First-principles data

Hg [I4/mcm] / PBE / cell volume per atom: 32.4 Å^3/atom [measured: Hg (P21/c): volume 45.13 Å³/atom (diffraction)]